Computed values

Compound & Symmetry & Case & Theory & Remark & Result & measured \\
\hline
KLiMg$_{2}$Bi$_{2}$ intermetallic & P4mm, No. 99 & - & PET-OMat-S (machine-learned potential) & - & lowest optical phonon at the zone centre (negative if imaginary) 44.99 cm⁻¹ & - \\
hafnium ruthenium nitride (Hf$_{2}$RuN$_{3}$) & Immm, No. 71 & - & PBEsol & - & bulk modulus 290 GPa & - \\
InGaAl₂P₄ & P4̄2m & - & GFN1-xTB (tight binding) & without LO-TO splitting & highest zone-center phonon 370 cm⁻¹ & - \\
MgAgSe$_{2}$O$_{6}$ & C2/m, No. 12 & - & HSE12 & - & computed band gap 0.00 eV & - \\
Sc2Se & P63/mmc & - & HSE06 & - & computed band gap 0.00 eV & - \\
SrSi$_{2}$ (strontium disilicide) & Pnma, No. 62 & - & LDA & - & computed band gap 0.58 eV & SrSi2 (SrSi2 type, P4332): band gap = 0.04 eV (thermal gap from carrier density at 180-300 K, Hall carrier density) \\
SO$_{3}$ (sulfuric anhydride) & P2$_{1}$/c, No. 14 & - & LDA & - & computed band gap 5.64 eV & - \\
AlP (aluminium phosphide) & P4$_{2}$/mnm, No. 136 & - & r2SCAN & - & lowest optical phonon at the zone centre (negative if imaginary) 50.61 cm⁻¹; mean electronic relative permittivity 7.104; long-wavelength refractive index (mean over directions) 2.665 & AlP (F-43m): electronic permittivity = 7.54, refractive index = 2.97 (at the band-gap energy) \\
TiSe$_{2}$ (titanium(IV) selenide) & P6$_{3}$mc, No. 186 & (0001)-plane biaxial strain: -1.6% & optB88-vdW & - & lowest optical phonon at the zone centre (negative if imaginary) 26.03 cm⁻¹ & - \\
SrCdO2 & P3121 & on the lattice of SrZnO2 & r2SCAN+D4 & - & computed band gap 2.26 eV & - \\
Au$_{3}$GaBi$_{2}$ intermetallic & I4/mmm, No. 139 & - & HSE06 & - & volume 23.9 Å³ per atom & - \\
WPtCu & P4/nmm & -2% biaxial strain in the (110) plane & r2SCAN+D3(BJ)+SOC & - & computed band gap 0.00 eV & - \\